First-principles data

β-AgI; RPBE; formation enthalpy: -0.31 eV atom⁻¹; vs experiment: formation enthalpy = -64 kJ/mol (wurtzite)
NiSO4·H2O (C2/c); r²SCAN; calculated bandgap: 2.98 eV
C₄HgK₂N₄ (Fd3̄m, No. 227); r²SCAN; incompressibility: 17 GPa
intermetallic Co₂VGa (Fm3̄m, No. 225); HSEsol; lattice parameter a: 5.693 Å; vs experiment: a = 5.779 Å
rhombohedral B₄C; r²SCAN; calculated bandgap: 1.79 eV; vs experiment: band gap = 2.09 eV (optical measurements)
ilmenite-type BiNaO₃, r²SCAN-relaxed geometry; LC-ωPBE; calculated bandgap: 7.67 eV; vs experiment: band gap = 2.53 eV
intermetallic LaCu₂ (P6/mmm, No. 191); rev-vdW-DF2; lattice parameter a: 4.315 Å; unit-cell edge length c: 3.812 Å; vs experiment: a = 4.346, c = 3.82 Å (300 K, powder X-ray diffraction)
Ba2YCu4O8 (Cmmm); PBEsol; net magnetic moment μ: 0.00 Bohr magnetons per atom
B6P (R-3m); PBE0; volume per atom: 8.7 Å3/atom
sinoite (N₂OSi₂); optB88-vdW; formation enthalpy: -1.74 eV atom⁻¹; vs experiment: formation enthalpy = -925 kJ/mol (sinoite, 298.15 K)
rock-salt FNa; revPBE+D3; elastic constant C33: 104 GPa; elastic constant C44: 25.3 GPa; elastic constant C66: 25.3 GPa; vs experiment: C44 = 28.1 GPa (rocksalt)
Heusler Co₂FeGe; r²SCAN+rVV10; spin moment at the Co site: 1.54 Bohr magnetons; spin moment at the Fe site: 3.11 Bohr magnetons; vs experiment: ordered moment = 2.56 μB (for Fe, 5 K, powder neutron diffraction)
CsLu7Se11 (Cmce); HSE06; calculated bandgap: 2.40 eV
BaCoF4 (Cmc21); PBE+D3; volume per atom: 15.2 Å3/atom; vs experiment: volume = 15.11 Å³/atom (296 K, diffraction)
Bi₂O₂Se (I4/mmm, No. 139); revPBE+D3; lattice parameter a: 3.881 Å; unit-cell edge length c: 12.114 Å; vs experiment: a = 3.88, c = 12.16 Å (tetragonal layered)
C15b Ni₅Zr; r²SCAN+D3; spin moment at the Zr site: 0.11 Bohr magnetons; spin moment at the Ni site: 0.68 Bohr magnetons
cubanite (CuFe₂S₃) (Pnma, No. 62); B3LYP; lattice parameter a: 6.412 Å; b lattice parameter: 11.372 Å; unit-cell edge length c: 6.614 Å; vs experiment: a = 6.226, b = 11.102, c = 6.455 Å (diffraction, on the paper's own axes)
GeP₄Rb₄S₁₂ (C2/c, No. 15); AM05; lattice parameter a: 12.904 Å; b lattice parameter: 8.406 Å; unit-cell edge length c: 24.142 Å; β angle: 102.34 °
rubidium lead bromide RbPb₂Br₅ (I4/mcm, No. 140); LAK; volume per atom: 34.1 Å3/atom; vs experiment: volume = 32.05 Å³/atom (diffraction)
Ni2TiIn (Fm-3m); MS2; formation enthalpy: -0.33 eV atom⁻¹; vs experiment: formation enthalpy = -0.295 eV per atom (by high-temperature direct reaction calorimetry)
TiNiSb (F-43m); optB88-vdW; net magnetic moment μ: 0.00 Bohr magnetons per atom
marcasite-type CrSb₂; SCAN; volume per atom: 22.9 Å3/atom; vs experiment: volume = 22.59 Å³/atom (diffraction)
pyrochlore La₂O₇Zr₂; r²SCANh; volume per atom: 14.3 Å3/atom; vs experiment: volume = 14.26 Å³/atom (diffraction)
O₄SeSr (P2₁/c, No. 14); SCAN; volume per atom: 14.4 Å3/atom; vs experiment: volume = 14.52 Å³/atom (diffraction)
platinum sulfide PtS (P4₂/mmc, No. 131); optB86b-vdW; formation enthalpy: -0.42 eV atom⁻¹; vs experiment: formation enthalpy = -81.6 kJ/mol (cooperite)
A-type Ce₂O₃; optB86b-vdW; net magnetic moment μ: 0.40 Bohr magnetons per atom
barium mercury sulfide Ba₂HgS₅ (Pnma, No. 62); HSE06; volume per atom: 28.2 Å3/atom; vs experiment: volume = 27.67 Å³/atom (293 K, diffraction)
alpha-O₂Te; r²SCAN (remark: of the electrons alone, at long wavelengths); n: 2.24; Δn: 0.141; vs experiment: refractive index = 2.26 (at 633 nm), size of the birefringence = 0.16 (paratellurite, single crystal, at 589 nm)
BiISe (Pnma, No. 62); PBE+D3; lattice parameter a: 8.665 Å; b lattice parameter: 4.204 Å; unit-cell edge length c: 10.523 Å; vs experiment: a = 8.697, b = 4.221, c = 10.574 Å (293 K, diffraction, on the paper's own axes)
neodymium aluminum germanide NdAlGe (I4₁md, No. 109); r²SCAN+rVV10; lattice parameter a: 4.250 Å; unit-cell edge length c: 14.639 Å; vs experiment: a = 4.236, c = 14.657 Å (LaPtSi-type tetragonal, 300 K, powder XRD)
cesium erbium zinc selenide CsErZnSe₃ (Cmcm, No. 63); PBE; lattice parameter a: 4.158 Å; b lattice parameter: 16.283 Å; unit-cell edge length c: 10.936 Å; vs experiment: a = 4.117, b = 15.816, c = 10.857 Å (153 K, diffraction, on the paper's own axes)
sodium barium copper sulfide NaBa₂Cu₃S₅ (C2/m, No. 12); r²SCAN+D4; formation enthalpy: -1.20 eV atom⁻¹